Crystal	Space group	Method	Elastic stiffness c33 [GPa]	Elastic stiffness c44 [GPa]	Elastic stiffness c66 [GPa]	lab value
skutterudite RhSb3	-	MS2	195	50.3	50.3	-
wurtzite CdSe	P6_3mc	vdW-DF3-opt2	77.8	11.5	12.7	C33 83.6 GPa (single crystal, 298 K), C44 13.15 GPa (single crystal, 300 K), C66 14.45 GPa (single crystal, 298 K)
gamma′-AlNi3	-	RPBE	229	124	124	C44 120 GPa (γ')
PbFCl-type SrClF	-	revTPSS	71.6	28.0	30.0	C33 76.8 GPa (ultrasonic and Brillouin scattering), C44 28.7 GPa (ultrasonic and Brillouin scattering), C66 31.5 GPa (ultrasonic and Brillouin scattering)
3R-GaAgO2	-	revPBE	353	16.8	64.4	-
hausmannite (Mn3O4)	-	rVV10	142	41.6	25.9	-
AlB2-type ScB2	-	MS2	391	195	244	-
Sn4Ni3	C2/m	B3LYP	150	63.1	42.2	-